First-principles data

At the HSE06+D3 level, Sr2CaBr6 (space group C2/m) shows a volume of 34.6 Å³/atom.
At the r2SCAN meta-GGA level, orthorhombic lithium gallium sulfide (space group Amm2, #38) shows an energy relative to the I-42d order of 138.5 meV/atom.
At the r2SCAN meta-GGA level, monoclinic Pb7S5Se2 (space group C2/m, #12) (+3% equibiaxial strain in (001), other strain components zero) shows a computed smallest direct gap of 0.835 eV.
At the PET-MAD-S 1.6 (machine-learned potential) level, SrPdF6 (space group R-3m) shows an elastic constant C44 of 32.81 GPa, a Poisson's ratio (Hill average) of 0.332, a longitudinal speed of sound in a polycrystal of 4.433 km/s, a transverse speed of sound in a polycrystal of 2.225 km/s and an elastic Debye temperature of 315.3 K.
According to MACE-MPA-0 (machine-learned potential), tetragonal yttrium orthoferrite (space group P4mm, #99) (remark: not the ground state) has a lowest optical phonon at the zone centre (negative if imaginary) of -79.85 cm⁻¹.
At the PET-OMat-S+D3(BJ) (machine-learned potential) level, monoclinic Cu2SiS3 (space group Cc) shows a volume of 17.1 Å³/atom.
At the HSEsol level, Zr3Bi2Sn (space group Cmcm) shows a density of states within about 0.4 eV of the Fermi level of 0.593 states/eV per atom.
At the r2SCAN+D3(BJ) level, rhombohedral Ti3PtS8 (space group R-3m, #166) (at 4.5 GPa) shows a change in volume of -8.286 %.
According to DFT (PBEsol), Co4Ru5 (space group I4/mmm) has a density of states within about 0.2 eV of the Fermi level of 1.207 states/eV per atom.
According to PET-MAD-S 1.6 (machine-learned potential), orthorhombic TaMoN2 (space group Pmm2, #25) has a volume of 10.4 Å³/atom.
According to SevenNet-l3i5 (machine-learned potential), tetragonal CrRh6Pt (space group P4/mmm, #123) has an elastic constant C44 of 130.3 GPa, a Poisson's ratio (Hill average) of 0.348, a longitudinal speed of sound in a polycrystal of 5.437 km/s, a transverse speed of sound in a polycrystal of 2.624 km/s and an elastic Debye temperature of 362.9 K.
According to DFT (PBEsol), RbCo3O6 (space group C2/m) (+2% biaxial strain in the (010) plane) has a lattice constant a of 4.934 Å, a lattice constant b of 8.309 Å, a lattice constant c of 6.889 Å, a density of 4.335 g/cm³, a mean distance to the nearest neighbour of 1.971 Å and a shortest distance from O to its first shell of neighbours of 1.868 Å.
According to r2SCAN meta-GGA, tetragonal Ca2VO4 (space group I-42d, #122) (spins antiparallel between neighbouring (001) planes) has a largest spin moment on one atom of 0.894 μB, a median energy of the optical transitions of 7.710 eV and an energy relative to the ferromagnetic start of -5.33 meV per V atom.
At the DFT (PBEsol) level, orthorhombic Cu5AuAg2In6Sn2 (space group Fmm2, #42) (biaxial ε_∥ = -1.2%, (010) plane) shows a mean in-plane stress, positive in tension of -1.474 GPa.
At the DFT (PBEsol) level, Li2BaCd2Ge2 (space group R-3m) shows a lattice constant a of 4.551 Å, a lattice constant c of 25.81 Å, a density of 5.608 g/cm³, a mean distance to the nearest neighbour of 2.804 Å, a shortest distance from Cd to its first shell of neighbours of 2.688 Å and a longest distance from Cd to its first shell of neighbours of 2.799 Å. Measurements on Li2BaCd2Ge2 (R-3m) find a = 4.593, c = 26.119 Å (single crystal, 200 K, single-crystal X-ray diffraction).
At the EAM (force field) level, tetragonal MgPd4Ag4 (space group I4/mmm, #139) (biaxial ε_∥ = +3%, (110) plane) shows an energy relative to the unstrained cell of 6.736 meV/atom and a mean in-plane stress, positive in tension of 1.934 GPa.
At the DFT (PBEsol) level, monoclinic Ca6SiGe5 (space group C2, #5) shows a formation energy of -0.68 eV/atom.
At the r2SCAN+SOC level, orthorhombic Y4BSeS2 (space group Imma, #74) (Imma site ordering, fraction of unlike pairs = 46%) (remark: doubtful: it includes the strain energy of another functional's geometry) shows a formation energy of -1.83 eV/atom.
According to HSE06+D3, SnGe2SSe5 (space group Cm) (+0.8% biaxial strain in the (001) plane) has a lattice constant a of 6.345 Å, a lattice constant b of 10.96 Å, a lattice constant c of 6.255 Å, a density of 5.276 g/cm³, a mean distance to the nearest neighbour of 2.513 Å and a shortest distance from Se to its first shell of neighbours of 2.536 Å.
According to SCAN, orthorhombic ScTaN2O (space group Fmmm, #69) (remark: doubtful) has a mean electron effective mass of 0.93 m_e.
At the optPBE-vdW level, hexagonal TiPtSi (space group P-62m, #189) shows a formation energy of -0.90 eV/atom.
According to DFT (PBEsol), ScGaAlN3 (space group P3m1) (+3.6% shear strain between [0001] and [11-20]) has a lowest optical phonon at the zone centre (negative if imaginary) of 111.5 cm⁻¹, a mean electronic relative permittivity of 8.005 and a long-wavelength refractive index (mean over directions) of 2.829.
At the r2SCAN meta-GGA level, orthorhombic Cd3Sn2SeTe4 (space group Imm2, #44) (cell parameters taken from Pb3Sn2SeTe4) shows a mean distance to the nearest neighbour of 2.944 Å and a mean distance from the Cd site to its 6 nearest neighbours of 3.215 Å.
According to PET-OMat-S (machine-learned potential), PdSi (space group F-43m) has a formation energy of -0.05 eV/atom. As measured, PdSi (Pnma) has a formation enthalpy of -0.299 eV/atom (298 K).
According to PET-MAD-S 1.6 (machine-learned potential), orthorhombic In2Al3As3P2 (space group Imm2, #44) has a bulk modulus of 67 GPa.
At the DFT (PBEsol) level, cubic cesium nickel trifluoride (space group Pm-3m, #221) shows a net magnetic moment of 0.00 μB/atom. As measured, CsNiF3 (phase not stated) has a saturation moment per atom of 0.12 μB (4.2 K, not the form ordering near 2.7 K).
According to DFT (PBEsol), rhombohedral zirconium germanate (space group R-3m, #166) has an elastic constant C13 of 207.7 GPa, an elastic constant C33 of 205.1 GPa, an elastic constant C44 of 184.5 GPa, a Poisson's ratio (Hill average) of 0.365, a longitudinal speed of sound in a polycrystal of 6.932 km/s and a transverse speed of sound in a polycrystal of 3.193 km/s.
At the DFT (PBEsol) level, orthorhombic Ag2Te3 (space group Fdd2, #43) shows a lowest optical phonon at the zone centre (negative if imaginary) of 19.52 cm⁻¹.
At the DFT-LDA level, GaAlAs2 (space group Cm) shows a mean electron effective mass of 0.07 m_e.
According to r2SCAN meta-GGA, hexagonal Hf6HgBi2 (space group P-62m, #189) has a computed band gap of 0.00 eV.
According to rev-vdW-DF2, trigonal zinc thiogallate (space group P-3m1, #164) (at 2 GPa) has a computed band gap of 0.68 eV.
At the PBEsol+SOC level, CaLaMn4As4 (space group P4/mmm) shows a computed band gap of 0.00 eV.